| formula | space group | case | method | remark | result | experiment |
|---|---|---|---|---|---|---|
| SnGe4Si | P3m1 | - | AM05 | doubtful: it includes the strain energy of another functional's geometry | energy of formation 0.06 eV per atom | - |
| FeMnPtNi | Pmmm | +2% biaxial strain in the (001) plane | GGA-PBEsol | - | lattice constant a 3.712 Å; lattice constant b 3.735 Å; lattice constant c 3.604 Å; density 12.12 g/cm³; mean distance to the nearest neighbour 2.587 Å; shortest distance from Ni to its first shell of neighbours 2.587 Å | - |
| Al3B5N4As4 | Cm | - | GGA-PBE | - | energy of formation -0.23 eV per atom | - |
| ordered Cd0.8Hg0.2S0.4Te0.6 | Cm | +2% equibiaxial strain in (100), other strain components zero | HSE06@PBE | - | computed smallest direct gap 0.692 eV | - |
| HgMg2S2Se | P3m1 | - | HSE03 | - | computed band gap 1.42 eV | - |
| Fe2Co7Mn | P3m1 | - | GGA-PBE | doubtful | energy of formation 0.05 eV per atom | - |
| ordered GaAs0.25Sb0.75 | Fmm2 | ordered, space group Amm2, 50% unlike pairs | vdW-DF | doubtful: it includes the strain energy of another functional's geometry | energy relative to the Pmm2 order -1.304 meV/atom | - |
| intermetallic RuAl2 | I4/mmm | under biaxial strain of -1% in the (001) plane | optB88-vdW | - | computed band gap 0.00 eV | unstrained RuAl2 (Fddd): band gap = 0.3 eV (polycrystal, 95% dense, Arrhenius fit of resistivity above 500 K) |
| MoSSe | P63mc | +0.8% uniaxial strain along [1-100] | DFT-LDA | - | volume 18.1 Å³ per atom | - |
| defect chalcopyrite Al2HgTe4 | - | at 2 gigapascals | optB88-vdW | - | computed smallest direct gap 1.441 eV | - |
| ordered Cd0.25Zn0.75S0.75Se0.25 | R3m | - | GGA-PBEsol | - | elastic constant C13 44.28 GPa; elastic constant C33 119.7 GPa; elastic constant C44 23.48 GPa; Poisson's ratio (Hill average) 0.330; longitudinal speed of sound in a polycrystal 4.750 km/s; transverse speed of sound in a polycrystal 2.392 km/s | - |
| vanadium niobium tantalum oxide VNb2TaO8 | P2/m | uniaxially strained by -1% along [100] | BLYP | doubtful | density of states within about 0.4 eV of the Fermi level 0.466 states/eV per atom; spin polarisation near the Fermi level 31.32 %; largest spin moment on one atom 1.909 μB | - |
| δ′-NbN | P63/mmc | - | r²SCAN | - | volume 10.8 Å³ per atom | volume = 10.55 Å³/atom (diffraction) |
| niobium monophosphide | I41md | - | r²SCAN | - | lowest optical phonon at the zone centre (negative if imaginary) 182.3 cm⁻¹ | - |
| anatase titania | I41/amd | under biaxial strain of +2% in the (001) plane | GGA-PBE | - | volume 11.8 Å³ per atom | unstrained TiO2 (I41/amd): volume = 11.37 Å³/atom (298 K, diffraction) |
| Sn2PbSi5 | Cm | - | GGA-PBE | without LO-TO splitting | top optical phonon 402 cm⁻¹ | - |
| barium titanium tin oxide Ba3Ti2SnO9 | Pmm2 | uniaxially strained by -0.8% along [100] | rigid-ion Morse (force field) | doubtful | volume 13.2 Å³ per atom | - |
| Al2NP | P-3m1 | - | r²SCAN | doubtful: it includes the strain energy of another functional's geometry | energy of formation -0.33 eV per atom | - |
| AsI3 | R-3 | at 4 GPa | r²SCAN | - | mean electron mass 0.37 electron masses | - |
| intermetallic Co2Ni3CuAl6 | Cm | uniaxially strained by -1.5% along [001] | PET-OMat-S (machine-learned potential) | - | energy relative to the unstrained cell 1.741 meV/atom; uniaxial stress, positive in tension -3.115 GPa | - |
| potassium bismuth hafnium oxide KBiHf2O6 | I-42m | - | LAK | - | energy of formation -2.97 eV per atom | - |
| TiSi2O6 | C222 | at 3 gigapascals | GGA-PBE | - | lattice constant a 5.153 Å; lattice constant b 9.399 Å; lattice constant c 5.839 Å; density 2.349 g/cm³; mean distance to the nearest neighbour 1.648 Å; shortest distance from O to its first shell of neighbours 1.624 Å | - |
| Mo2Se3Te | P3m1 | -0.8% biaxial strain in the (0001) plane | GW (G0W0@PBE) | - | computed smallest direct gap 1.538 eV | Mo2Se3Te (alloy, P63/mmc): optical gap = 1.42 eV (1 layer, photoluminescence peak) |
| Ni | Fm-3m | - | LDA (VWN) | - | density of states within about 0.2 eV of the Fermi level 1.697 states/eV per atom; mean Fermi velocity 2.816 10⁵ m/s; spin polarisation near the Fermi level -78.82 %; largest spin moment on one atom 0.605 μB | ordered moment = 0.62 μB (for Ni, neutron scattering) |
| Ti2SiGeO8 | Immm | +1.5% biaxial strain in the (001) plane | HSE | - | computed smallest direct gap 2.754 eV | - |
| SrGeTeSe6 | P312 | - | GGA-PBE | - | volume 29.8 Å³ per atom | - |
| ordered W0.5Mo0.5Te0.5Se1.5 | P1 | uniaxially strained by +1% along [001] | r²SCAN+rVV10 | - | longest distance from Se to its first shell of neighbours 2.548 Å; mean transverse strain -0.191 % | - |
| AlCuO2 | P63/mmc | on the lattice of ScCuO2 | GGA-PBEsol | - | lowest optical phonon at the zone centre (negative if imaginary) 80.42 cm⁻¹; mean electronic relative permittivity 5.203; long-wavelength refractive index (mean over directions) 2.281 | unstrained AlCuO2 (R-3m): electronic permittivity = 5.1 (single crystal, in the basal plane, fit to refractive-index dispersion from interference fringes) |
| PbSiGe2 | P3m1 | uniaxially strained by -1.5% along [0001] | SevenNet-0 (machine-learned potential) | - | volume 27.6 Å³ per atom | - |
| lead zinc selenide PbZnSe2 | P3m1 | - | LAK | doubtful: it includes the strain energy of another functional's geometry | energy of formation -0.65 eV per atom | - |
| strontium hafnium ruthenium oxide Sr2HfRuO6 | I4/m | - | WC | - | net moment 0.20 μB per atom | - |
| GaAl3Sb4 | Pmm2 | - | DFT-LDA | - | density of states within about 0.2 eV of the Fermi level 0.573 states/eV per atom | - |